Relaxed structures from a DFT study of Na on Pb's site in PbZrO3 (Pbam)

They can include metastable forms and reference structures, such as a clean host or a free molecule. Learned potentials proposed many of the starting structures, and made any amorphous part.

A periodic cell (NaO48Pb15Zr16, charge -1), relaxed in r2SCAN with forces of up to 0.18 eV/Å left:
80
Lattice="-5.9157 0 8.2202 5.9157 0 8.2202 0 11.8259 0" pbc="T T T"
O -0.183 8.998 1.803
O 0.191 2.801 1.877
Zr 1.407 4.407 2.033
Zr -1.42 7.377 2.055
O 0.002 5.907 2.186
O -0.019 11.8 2.443
Pb 1.134 1.486 4.063
O -1.339 1.832 4.121
O 1.641 4.073 4.105
Pb -1.821 4.441 4.101
Pb 1.817 7.368 4.088
O -1.624 7.749 4.107
O 1.335 9.981 4.101
Pb -1.153 10.392 4.102
O -2.954 5.906 5.789
O 2.963 5.911 5.786
O 0 11.819 5.796
O -2.959 0.005 6.01
O 0.008 5.918 6.019
O 2.978 11.808 5.996
Zr 1.547 10.37 6.144
Zr -1.538 1.466 6.161
Zr 4.411 1.476 6.192
Zr 1.426 4.448 6.156
Zr -1.424 7.375 6.158
Zr -4.381 10.378 6.178
O 0.185 2.831 6.411
O -2.775 3.084 6.423
O 3.145 3.096 6.394
O -3.154 8.73 6.396
O 2.771 8.729 6.403
O -0.181 8.994 6.416
O -1.174 1.135 8.217
O 4.644 1.145 8.218
Na -4.782 1.502 8.225
Pb 1.209 1.534 8.214
Pb -1.756 4.371 8.214
Pb 4.163 4.369 8.216
O -4.137 4.793 8.216
O 1.79 4.773 8.217
O 4.135 7.036 8.218
O -1.781 7.059 8.218
Pb -4.166 7.433 8.221
Pb 1.752 7.464 8.221
Pb -1.183 10.289 8.219
Pb 4.72 10.33 8.217
O -4.732 10.715 8.216
O 1.192 10.687 8.216
O 0.185 2.83 10.025
O -2.772 3.087 10.009
O 3.148 3.1 10.043
O -3.148 8.734 10.037
O 2.778 8.738 10.028
O -0.178 8.992 10.02
Zr 4.411 1.477 10.243
Zr -1.539 1.465 10.273
Zr 1.427 4.451 10.277
Zr -1.424 7.374 10.277
Zr -4.38 10.376 10.256
Zr 1.547 10.371 10.289
O -2.965 0.011 10.419
O 0.001 5.911 10.417
O 2.976 11.811 10.443
O -2.958 5.907 10.644
O 2.959 5.915 10.649
O -0.002 11.82 10.64
O -1.34 1.835 12.313
O 1.639 4.074 12.328
Pb -1.82 4.448 12.331
O -1.625 7.748 12.328
O 1.333 9.979 12.332
Pb -1.152 10.391 12.336
Pb 1.139 1.48 12.366
Pb 1.82 7.365 12.353
O -0.017 11.803 13.988
O 0.006 5.91 14.246
Zr 1.408 4.404 14.402
Zr -1.419 7.378 14.382
O 0.185 2.805 14.558
O -0.184 9 14.627

A periodic cell (NaO48Pb15Zr16, charge +1), relaxed in r2SCAN with forces of up to 0.14 eV/Å left:
80
Lattice="-5.9157 0 8.2202 5.9157 0 8.2202 0 11.8259 0" pbc="T T T"
O -0.195 2.326 0.86
O -0.139 8.941 1.765
O -0.15 5.696 2.107
Zr -1.405 7.347 2.053
Zr -1.574 1.384 2.223
O -0.077 11.759 2.471
O -1.259 1.911 4.146
O 1.39 4.016 4.061
Pb -1.788 4.492 4.068
O -1.583 7.679 4.107
O 1.346 10.011 4.142
Pb 1.831 7.508 4.216
Pb -1.107 10.28 4.193
Pb 1.267 1.453 4.328
O -2.997 5.949 5.821
O 2.916 5.929 5.765
O -0.032 11.785 5.809
O -2.999 0.079 6.071
O 2.883 0.134 6.112
Zr 1.423 4.44 6.141
O -0.041 5.866 6.1
Zr -1.52 1.479 6.191
O 3.214 3.171 6.239
Zr -1.425 7.366 6.19
Zr -4.379 10.398 6.162
Zr 1.558 10.376 6.222
O 0.285 2.721 6.389
O 2.783 8.737 6.385
O -3.098 8.794 6.409
O -0.157 8.992 6.381
O -2.763 3.093 6.45
Na -4.411 1.404 7.865
O -1.171 1.158 8.231
Pb -1.753 4.406 8.188
O 1.752 4.683 8.222
O -4.147 4.828 8.22
O 4.124 7.05 8.215
O -1.774 7.055 8.242
Pb -4.164 7.534 8.212
Pb -1.225 10.299 8.226
O -4.696 10.727 8.234
O 1.167 10.695 8.236
O 4.783 1.434 8.306
Pb 1.227 1.506 8.304
Pb 4.201 4.384 8.303
Pb 1.753 7.4 8.275
Pb 4.803 10.268 8.259
O -2.964 2.994 9.94
O 2.806 8.747 10.047
O -3.127 8.775 10.048
O -0.17 8.997 10.034
O 0.16 2.811 10.123
O 3.198 3.127 10.174
Zr -1.597 1.502 10.255
Zr 1.403 4.46 10.283
Zr -4.326 4.571 10.315
Zr -1.42 7.411 10.295
Zr 1.521 10.338 10.299
Zr -4.378 10.417 10.277
O 2.887 0.037 10.375
O -0.007 5.935 10.427
O -2.915 11.79 10.465
O 2.902 5.959 10.608
O -0.035 11.814 10.634
O -2.998 5.946 10.656
Pb 1.137 1.574 12.286
O -1.378 1.789 12.318
O 1.621 4.122 12.337
Pb 1.82 7.364 12.333
O -1.643 7.758 12.348
O 1.312 10.003 12.345
Pb -1.173 10.456 12.262
Pb -1.603 4.497 12.616
O -0.071 11.779 14.061
O -0.107 5.812 14.178
Zr -1.462 1.503 14.334
O 0.207 2.803 14.427
Zr 1.445 4.426 14.428
Zr -1.414 7.406 14.407
O -0.116 8.938 14.744

A periodic cell (NaO48Pb15Zr16, charge +3), relaxed in r2SCAN with forces of up to 0.14 eV/Å left:
80
Lattice="-5.9157 0 8.2202 5.9157 0 8.2202 0 11.8259 0" pbc="T T T"
O -0.342 2.714 0.721
O -0.12 8.834 1.671
O -0.378 5.372 1.851
Zr -1.561 1.364 2.19
O -0.058 11.791 2.398
O -1.259 1.915 4.101
O 1.474 4.029 4.087
Pb -1.783 4.473 4.133
Pb 1.788 7.515 4.1
O -1.439 7.58 4.072
O 1.374 10.024 4.143
Pb -1.069 10.27 4.247
Pb 1.303 1.454 4.335
O 2.853 5.978 5.714
O -3.021 5.983 5.8
O -0.049 11.756 5.809
O -3.015 0.129 6.016
Zr 1.432 4.479 6.148
O 2.852 0.232 6.165
Zr -1.487 1.486 6.182
O -0.094 5.778 6.181
Zr -1.417 7.386 6.182
Zr -4.354 10.403 6.165
Zr 1.594 10.396 6.232
O 0.39 2.687 6.359
O -2.662 3.171 6.379
O -3.055 8.802 6.351
O -0.096 8.963 6.372
O 2.877 8.798 6.548
O 3.478 3.383 6.64
Na -4.383 1.431 7.999
O -1.186 1.178 8.224
Pb -1.714 4.456 8.167
O -4.11 4.813 8.19
O 4.085 6.662 8.172
O -1.743 7.041 8.234
Pb -4.193 7.516 8.194
Pb 1.664 7.454 8.236
Pb 4.821 10.253 8.235
Pb -1.204 10.35 8.246
O -4.643 10.709 8.216
O 1.17 10.717 8.245
Pb 1.238 1.502 8.318
O 4.974 1.508 8.336
O 1.778 4.755 8.274
Pb 4.03 4.471 8.52
O -3.07 2.906 9.931
O 2.9 8.768 9.914
O -0.119 8.948 10.02
O 0.105 2.829 10.149
O 3.176 3.175 10.074
O -3.136 8.745 10.07
Zr -1.596 1.506 10.279
Zr -4.368 4.478 10.263
Zr 1.317 4.479 10.349
Zr -1.452 7.435 10.271
Zr 4.419 7.354 10.286
Zr 1.523 10.334 10.314
Zr -4.365 10.411 10.254
O 2.882 0.072 10.41
O -2.896 11.756 10.431
O -3.091 5.934 10.601
O -0.129 5.88 10.557
O 2.805 6.003 10.628
O -0.056 11.785 10.633
O 1.67 4.086 12.332
O -1.686 7.741 12.35
O 1.311 10.005 12.34
Pb -1.186 10.468 12.269
Pb 1.218 1.555 12.364
O -1.513 1.835 12.366
Pb 1.693 7.306 12.432
Pb -1.612 4.577 12.524
O -0.092 5.808 14.112
O -0.103 11.763 14.08
Zr -1.416 1.536 14.36
O 0.344 2.703 14.378
Zr 1.443 4.405 14.432
Zr -1.448 7.383 14.377
O -0.106 8.881 14.77

A periodic cell (NaO48Pb15Zr16, charge +2, atomic moments summing to 0.9 μB), relaxed in r2SCAN:
80
Lattice="-5.9157 0 8.2202 5.9157 0 8.2202 0 11.8259 0" pbc="T T T"
O -0.267 2.471 0.764
O -0.138 8.91 1.733
O -0.188 5.631 2.061
Zr -1.426 7.336 2.072
Zr -1.581 1.378 2.217
O -0.063 11.796 2.423
O -1.268 1.915 4.128
O 1.467 4.008 4.083
Pb -1.788 4.494 4.13
Pb 1.82 7.528 4.138
O -1.557 7.662 4.103
O 1.351 10.022 4.135
Pb -1.092 10.276 4.207
Pb 1.286 1.456 4.343
O 2.88 5.953 5.745
O -3.022 5.965 5.813
O -0.05 11.769 5.806
O -3.02 0.112 6.059
O 2.859 0.181 6.126
Zr 1.414 4.468 6.142
O -0.105 5.8 6.125
Zr -1.508 1.48 6.188
Zr -1.427 7.389 6.191
Zr -4.368 10.396 6.163
Zr 1.569 10.383 6.221
O 0.337 2.7 6.364
O -2.704 3.144 6.412
O 3.321 3.252 6.411
O -3.078 8.798 6.405
O -0.124 8.973 6.38
O 2.837 8.776 6.455
Na -4.382 1.396 7.954
O -1.172 1.169 8.224
Pb -1.732 4.442 8.176
O 1.758 4.721 8.238
O -4.138 4.811 8.213
O 4.105 6.887 8.207
O -1.766 7.038 8.241
Pb -4.188 7.522 8.203
Pb -1.214 10.34 8.237
O -4.676 10.726 8.225
O 1.169 10.71 8.237
O 4.847 1.432 8.315
Pb 1.241 1.508 8.3
Pb 1.73 7.442 8.266
Pb 4.813 10.26 8.253
Pb 4.1 4.431 8.362
O -3.023 2.941 9.935
O 2.846 8.762 9.974
O -0.151 8.985 10.027
O 0.141 2.82 10.134
O 3.194 3.149 10.1
O -3.143 8.747 10.072
Zr -1.595 1.509 10.257
Zr -4.335 4.544 10.302
Zr 1.375 4.471 10.315
Zr -1.424 7.422 10.279
Zr 1.526 10.332 10.305
Zr -4.373 10.418 10.26
O 2.878 0.057 10.404
O -2.899 11.77 10.428
O -0.044 5.918 10.479
O -3.007 5.927 10.642
O 2.867 5.979 10.626
O -0.042 11.798 10.634
Pb -1.181 10.456 12.244
Pb 1.165 1.571 12.31
O -1.434 1.801 12.33
O 1.645 4.098 12.337
O -1.66 7.743 12.348
O 1.32 9.998 12.342
Pb 1.779 7.335 12.37
Pb -1.621 4.529 12.581
O -0.095 11.746 14.064
O -0.12 5.789 14.17
Zr -1.437 1.499 14.327
O 0.278 2.732 14.411
Zr 1.431 4.406 14.438
Zr -1.428 7.396 14.393
O -0.104 8.9 14.766

A periodic cell (NaO48Pb15Zr16, charge -1), relaxed in r2SCAN with forces of up to 0.13 eV/Å left:
80
Lattice="-5.9157 0 8.2202 5.9157 0 8.2202 0 11.8259 0" pbc="T T T"
O 0.155 2.844 1.767
O -0.172 8.983 1.797
Zr 1.422 4.42 2.079
Zr -1.415 7.376 2.06
O 0.004 5.904 2.218
O -0.019 11.809 2.406
Na 1.091 1.522 4.105
O -1.442 1.827 4.108
O 1.653 3.984 4.107
Pb -1.828 4.413 4.097
Pb 1.81 7.392 4.106
O -1.633 7.755 4.108
O 1.313 9.967 4.108
Pb -1.128 10.438 4.106
O -2.953 5.906 5.786
O 2.958 5.908 5.774
O -0.02 11.808 5.81
O -2.959 0 6.038
O 0.014 5.911 5.995
O 2.972 11.82 6
Zr -1.501 1.463 6.136
Zr 1.423 4.419 6.135
Zr 1.531 10.395 6.139
Zr 4.373 1.462 6.155
Zr -1.413 7.374 6.155
Zr -4.377 10.363 6.163
O -2.777 3.088 6.421
O 3.144 3.086 6.418
O -3.146 8.73 6.4
O 2.761 8.735 6.391
O -0.175 8.987 6.415
O 0.148 2.85 6.451
O -1.174 1.125 8.233
O 4.739 1.127 8.202
Pb -4.71 1.548 8.211
Pb 1.206 1.544 8.218
Pb -1.749 4.362 8.202
Pb 4.168 4.362 8.229
O -4.146 4.774 8.226
O 1.773 4.772 8.208
O -1.78 7.062 8.217
O 4.135 7.057 8.217
Pb -4.165 7.453 8.238
Pb 1.75 7.458 8.2
Pb -1.201 10.304 8.201
Pb 4.711 10.3 8.235
O -4.733 10.679 8.22
O 1.182 10.681 8.213
O 0.186 2.826 10.028
O -2.773 3.084 10.01
O 3.147 3.097 10.022
O -3.154 8.736 10.047
O 2.774 8.734 10.031
O -0.189 9.006 10.039
Zr -1.541 1.461 10.281
Zr 4.415 1.462 10.298
Zr 1.425 4.452 10.263
Zr -1.426 7.38 10.273
Zr -4.388 10.393 10.296
Zr 1.541 10.364 10.27
O 2.956 0.002 10.397
O 0.002 5.918 10.42
O -2.945 11.82 10.434
O 2.957 5.91 10.648
O 0.008 0.003 10.657
O -2.961 5.909 10.66
Pb 1.168 1.469 12.326
O -1.327 1.848 12.327
O 1.631 4.071 12.327
Pb -1.825 4.441 12.331
Pb 1.822 7.377 12.332
O -1.625 7.755 12.327
O 1.337 9.986 12.327
Pb -1.144 10.37 12.327
O 0.007 0.004 13.998
O 0.004 5.921 14.234
Zr 1.426 4.452 14.391
Zr -1.426 7.381 14.381
O 0.187 2.826 14.622
O -0.19 9.007 14.616

A periodic cell (NaO48Pb15Zr16, charge +1), relaxed in r2SCAN with forces of up to 0.15 eV/Å left:
80
Lattice="-5.9157 0 8.2202 5.9157 0 8.2202 0 11.8259 0" pbc="T T T"
O 0.083 2.908 1.596
O -0.264 9.172 1.875
Zr -1.395 7.418 2.05
Zr 1.402 4.397 2.055
O 0.044 5.959 2.19
O -0.307 0.613 3.284
O -1.193 1.598 4.011
O 1.657 3.987 4.084
Pb -1.828 4.572 4.076
O -1.616 7.704 4.1
O 1.233 10.094 4.057
Pb 1.789 7.279 4.155
Pb -1.19 10.31 4.248
Na 1.46 1.517 4.423
O -2.932 5.877 5.759
O 2.969 5.889 5.768
O 0.016 5.877 5.907
O 2.914 0.056 5.963
O -0.102 11.701 5.998
O -2.985 0.018 6.059
Zr 4.387 1.458 6.146
Zr 1.423 4.383 6.137
Zr 1.552 10.385 6.104
Zr -1.479 1.424 6.229
Zr -1.406 7.342 6.155
Zr -4.378 10.365 6.194
O -2.768 3.036 6.325
O 2.777 8.735 6.327
O 0.187 2.78 6.422
O 3.142 3.064 6.429
O -3.131 8.728 6.369
O -0.153 8.942 6.36
Pb -4.621 1.563 8.147
Pb -4.158 7.305 8.132
Pb -1.134 10.285 8.136
O 4.787 0.996 8.192
O -1.241 1.166 8.245
Pb -1.737 4.339 8.209
Pb 4.171 4.494 8.156
O -4.096 4.771 8.192
O 1.753 4.796 8.189
O -1.781 7.016 8.198
O 4.149 7.141 8.211
Pb 1.741 7.49 8.198
Pb 4.647 10.254 8.151
O 1.24 10.579 8.202
Pb 1.181 1.525 8.266
O -4.804 10.723 8.26
O 0.153 2.837 10.033
O -2.783 3.097 10.015
O 3.084 3.099 9.995
O -3.119 8.734 10.009
Zr 4.328 1.566 10.086
O 2.747 8.7 10.094
O -0.175 8.994 10.054
Zr 1.395 4.459 10.245
O 2.982 0.021 10.312
Zr -1.613 1.425 10.299
Zr -1.412 7.37 10.261
Zr -4.307 10.24 10.257
Zr 1.556 10.375 10.263
O -3.11 0.061 10.419
O 0.011 5.934 10.394
O -0.007 0.01 10.602
O 3.007 5.901 10.633
O -2.968 5.909 10.655
Pb 1.133 1.455 12.297
O -1.357 1.825 12.324
O 1.606 4.091 12.3
Pb -1.821 4.428 12.262
Pb 1.817 7.452 12.262
O -1.594 7.724 12.311
O 1.345 10.02 12.332
Pb -1.1 10.312 12.329
O -0.001 11.82 13.982
Zr 1.429 4.424 14.34
O 0.031 5.924 14.325
Zr -1.413 7.373 14.346
O 0.184 2.809 14.619
O -0.188 9.017 14.569

A periodic cell (NaO48Pb15Zr16, charge +3), relaxed in r2SCAN with forces of up to 0.17 eV/Å left:
80
Lattice="-5.9157 0 8.2202 5.9157 0 8.2202 0 11.8259 0" pbc="T T T"
O 0.072 2.988 1.727
O -0.266 9.079 1.837
Zr -1.457 1.526 2.089
Zr 1.476 4.382 2.135
Zr -1.368 7.395 2.098
Zr 1.485 10.426 2.067
O 0.099 0.064 2.574
O 0.443 6.307 2.556
Pb 2.004 7.409 3.744
Pb -1.295 10.383 3.997
O -1.442 2.305 4.102
O 1.726 3.936 4.117
O -1.709 7.782 4.103
O 1.43 9.541 4.121
Na 1.262 1.506 4.27
Pb -2.001 4.414 4.468
O 2.474 6.317 5.586
O -0.423 5.503 5.656
O -0.086 11.746 5.713
O -3.103 5.943 5.774
O -3.017 0.119 5.927
O 2.821 0.103 5.931
Zr 1.385 4.392 6.102
Zr -1.444 7.413 6.114
Zr 1.516 10.346 6.126
Zr -1.428 1.439 6.161
Zr 4.334 1.431 6.165
Zr 4.441 7.47 6.182
Zr -4.363 10.396 6.166
O -2.692 3.229 6.333
O 3.217 3.223 6.333
O -3.057 8.77 6.381
O -0.058 8.832 6.448
O 0.245 2.775 6.463
O 2.961 8.945 6.58
Pb 4.672 10.312 8.142
O -1.263 1.154 8.195
O 4.727 1.159 8.236
Pb -4.715 1.571 8.198
Pb -1.732 4.339 8.235
O 1.782 4.847 8.16
O -1.706 7.05 8.199
Pb -4.162 7.474 8.207
Pb 1.723 7.492 8.162
Pb -1.18 10.29 8.209
O 1.214 10.642 8.199
Pb 1.276 1.534 8.3
Pb 4.21 4.349 8.268
O -4.212 4.79 8.253
O 4.156 6.987 8.271
O -4.635 10.639 8.255
O 2.971 2.87 9.851
O 0.093 2.94 9.999
O -2.842 3.038 10.019
O -3.234 8.587 10.129
O 2.717 8.598 10.12
O -0.224 9.077 10.091
Zr 1.49 4.368 10.243
Zr -1.265 7.317 10.209
Zr -1.529 1.438 10.277
Zr 1.58 10.394 10.264
O 0.291 6.056 10.392
O -2.83 11.678 10.487
O 3.135 11.72 10.499
O 0.094 0.06 10.568
O -2.795 5.865 10.678
O 3.454 5.488 10.821
Pb -1.184 10.36 12.194
O -1.342 1.815 12.331
Pb 1.749 7.553 12.298
O -1.64 7.776 12.305
O 1.378 10.01 12.327
O 1.649 4.061 12.35
Pb -1.737 4.28 12.39
Pb 1.213 1.483 12.464
O -0.051 11.775 14.098
O -0.282 5.775 14.26
Zr 1.277 4.515 14.467
O 0.236 2.757 14.573
O -0.075 8.889 14.638

A periodic cell (NaO48Pb15Zr16, charge +2, atomic moments summing to 0.9 μB), relaxed in r2SCAN with forces of up to 0.12 eV/Å left:
80
Lattice="-5.9157 0 8.2202 5.9157 0 8.2202 0 11.8259 0" pbc="T T T"
O 0.073 2.97 1.702
O -0.243 9.059 1.829
Zr -1.464 1.522 2.079
Zr 1.458 4.391 2.109
Zr -1.361 7.375 2.08
O 0.311 6.157 2.323
O 0.083 0.088 2.522
Pb 1.892 7.399 3.845
Pb -1.207 10.374 3.999
O -1.424 2.318 4.097
O 1.717 3.959 4.111
O -1.665 7.779 4.094
O 1.363 9.811 4.106
Na 1.237 1.508 4.254
Pb -1.989 4.419 4.467
O -0.382 5.519 5.646
O 2.676 6.136 5.746
O -0.1 11.765 5.736
O -3.073 5.936 5.751
O -3.031 0.13 5.938
O 2.822 0.125 5.973
Zr 1.399 4.38 6.122
Zr -1.445 7.419 6.115
Zr 1.525 10.372 6.123
Zr -1.437 1.445 6.177
Zr 4.351 1.434 6.165
Zr -4.362 10.385 6.161
O -2.67 3.237 6.332
O 3.206 3.194 6.358
O -3.051 8.774 6.383
O -0.057 8.843 6.424
O 0.252 2.754 6.473
O 2.927 8.913 6.509
Pb 1.732 7.481 8.147
Pb 4.702 10.298 8.145
O -1.253 1.15 8.202
O 4.728 1.148 8.233
Pb -4.706 1.548 8.219
O -4.163 4.776 8.233
O 1.751 4.83 8.19
O -1.705 7.053 8.198
Pb -4.159 7.462 8.242
Pb -1.179 10.286 8.22
O 1.202 10.648 8.213
O -4.67 10.676 8.233
Pb 1.284 1.534 8.299
Pb -1.729 4.353 8.259
Pb 4.193 4.36 8.267
O 4.129 7.009 8.267
O 2.98 2.898 9.854
O 0.098 2.929 10.011
O -2.835 3.023 10.002
O -3.212 8.638 10.118
O 2.689 8.588 10.118
O -0.239 9.082 10.097
Zr -1.318 7.328 10.242
Zr -1.522 1.453 10.287
Zr 1.472 4.379 10.26
Zr -4.4 10.43 10.287
Zr 1.584 10.391 10.267
O 0.257 6.053 10.413
O -2.825 11.699 10.457
O 3.111 11.739 10.498
O 0.092 0.053 10.593
O -2.82 5.857 10.645
O 3.374 5.524 10.847
Pb -1.175 10.336 12.192
O -1.347 1.831 12.336
Pb 1.756 7.524 12.258
O -1.593 7.749 12.32
O 1.355 9.996 12.328
O 1.654 4.038 12.36
Pb -1.776 4.336 12.402
Pb 1.213 1.465 12.457
O -0.054 11.773 14.069
O -0.214 5.796 14.277
Zr -1.463 7.444 14.388
Zr 1.302 4.493 14.46
O 0.241 2.757 14.591
O -0.075 8.907 14.669

A periodic cell (NaO48Pb15Zr16, charge +1), relaxed in r2SCAN with forces of up to 0.10 eV/Å left:
80
Lattice="-5.9157 0 8.2202 5.9157 0 8.2202 0 11.8259 0" pbc="T T T"
O -0.304 3.366 1.434
O -0.251 9.054 1.78
Zr 1.426 4.46 2.076
Zr -1.416 7.374 2.064
O 0.178 0.234 2.339
O 0.223 6.138 2.255
Pb 1.729 7.422 3.957
O -1.45 1.843 4.07
O 1.627 3.927 4.09
O -1.647 7.662 4.061
O 1.302 10.038 4.102
Pb -1.77 4.402 4.218
Pb -1.13 10.317 4.211
Na 1.187 1.429 4.29
O 2.901 5.926 5.689
O -2.968 5.911 5.8
O -0.099 11.723 5.871
O -3.052 0.078 6.018
O 2.827 0.169 6.017
O -0.04 5.83 6.022
Zr -1.484 1.467 6.123
Zr 1.42 4.434 6.119
Zr -4.411 10.357 6.146
Zr 4.391 1.479 6.185
Zr -1.418 7.36 6.171
Zr 1.562 10.391 6.151
O -3.139 8.728 6.253
O -0.14 8.95 6.299
O 0.253 2.769 6.398
O -2.713 3.14 6.395
O 2.868 8.78 6.523
O 3.389 3.307 6.682
O -1.237 1.131 8.222
O 4.769 1.077 8.197
Pb -4.676 1.464 8.18
Pb -1.768 4.342 8.23
O -4.149 4.84 8.212
O 1.73 4.811 8.222
O 4.218 6.612 8.183
O -1.77 7.117 8.207
Pb -4.221 7.445 8.244
Pb 1.655 7.442 8.161
Pb 4.671 10.309 8.17
Pb -1.212 10.402 8.161
O 1.173 10.624 8.205
O -4.695 10.686 8.199
Pb 1.205 1.532 8.279
Pb 3.935 4.4 8.56
O 2.926 2.902 9.845
O -2.988 2.948 9.936
O 2.753 8.621 9.924
O 0.029 2.918 10.014
O -3.237 8.668 10.124
O -0.244 9.074 10.066
Zr 4.4 1.403 10.283
Zr -1.572 1.483 10.294
Zr 1.328 4.441 10.336
Zr -1.429 7.411 10.259
Zr 1.552 10.332 10.252
Zr -4.407 10.43 10.274
O 3.201 5.601 10.444
O 0.077 6.017 10.422
O -2.802 11.666 10.405
O 3.071 11.71 10.353
O 0.067 0.042 10.619
O -2.897 5.835 10.637
Pb -1.189 10.389 12.159
O -1.423 1.835 12.345
O 1.669 4.077 12.318
O -1.581 7.735 12.321
O 1.339 9.962 12.299
Pb 1.198 1.471 12.435
Pb -1.76 4.517 12.39
Pb 1.746 7.466 12.491
O -0.061 11.788 14.006
O -0.017 5.869 14.115
Zr -1.448 7.354 14.334
Zr 1.419 4.449 14.409
O 0.299 2.728 14.523
O -0.123 8.891 14.675

A periodic cell (NaO48Pb15Zr16, charge +1), relaxed in r2SCAN with forces of up to 0.19 eV/Å left:
80
Lattice="-5.9157 0 8.2202 5.9157 0 8.2202 0 11.8259 0" pbc="T T T"
O -0.5 9.256 1.526
O 0.055 2.909 1.717
Zr 1.377 4.453 2.097
Zr -1.465 1.456 2.157
O 0.079 6.054 2.17
O 0.123 0.069 2.533
Na 1.098 1.626 4.138
O 1.631 3.981 4.123
Pb -1.8 4.5 4.122
Pb 1.755 7.489 4.122
O -1.604 7.673 4.092
O 1.344 9.92 4.129
O -1.479 1.784 4.155
Pb -1.11 10.516 4.188
O 0.195 0.056 5.828
O -2.83 5.735 5.899
O 3.096 5.691 5.857
O -2.741 11.657 6.026
O 0.084 5.959 6.059
Zr -4.266 10.389 6.137
Zr -1.448 1.483 6.196
Zr 1.412 4.406 6.155
Zr 4.42 7.314 6.207
Zr -1.424 7.382 6.158
Zr 1.536 10.309 6.216
O 2.633 8.536 6.346
O -3.235 8.606 6.321
O -0.214 9.021 6.386
O -2.897 2.919 6.549
O 0.08 2.889 6.515
O 3.333 11.396 6.5
O 2.99 2.806 6.561
Pb 4.922 10.527 8.007
Pb 1.297 1.563 8.241
Pb -1.802 4.394 8.194
O 1.716 4.747 8.243
O 4.034 7.008 8.236
O -1.795 7.121 8.243
Pb -4.229 7.423 8.232
Pb 1.622 7.365 8.211
O -4.66 10.67 8.217
O 4.847 0.82 8.303
O -1.192 1.04 8.269
Pb -4.541 1.658 8.25
Pb 4.127 4.35 8.259
O -4.173 4.765 8.25
Pb -1.241 10.315 8.261
O 1.16 10.528 8.267
O 3.047 2.93 9.961
O -2.877 2.962 10.007
O 0.149 2.804 10.155
Zr 4.426 7.403 10.238
O -3.315 8.619 10.165
O 2.606 8.568 10.166
O -0.307 9.058 10.193
Zr -1.532 1.453 10.281
Zr 1.411 4.442 10.295
Zr -1.468 7.363 10.3
Zr 1.56 10.339 10.281
Zr -4.379 10.436 10.324
O 0.039 5.953 10.444
O -2.819 11.664 10.423
O 3.055 11.708 10.411
O 3.052 5.783 10.614
O 0.083 0.005 10.691
O -2.884 5.779 10.651
Pb 1.242 1.476 12.23
Pb -1.149 10.313 12.25
Pb -1.828 4.437 12.279
Pb 1.769 7.478 12.306
O -1.441 1.664 12.393
O 1.659 4.052 12.366
O -1.642 7.692 12.38
O 1.315 9.925 12.367
O 0.153 0.021 14.107
O 0.097 6.008 14.298
Zr -1.46 1.449 14.395
Zr 1.408 4.453 14.401
O 0.053 2.86 14.749
O -0.342 9.102 14.776
